DFT results

formula	theory	volume [Å³ per atom]	experiment
perovskite MgNi₃C	DFT (LDA)	10.4	-
1T-titanium disulphide	SCAN	19.7	volume 19.14 Å³/atom (diffraction)